TlTb (Cmcm, No. 63) | r²SCAN | mean atomic volume: 28 A^3/atom [lab value: TlTb (Pm-3m): volume 26.58 Å³/atom (diffraction)]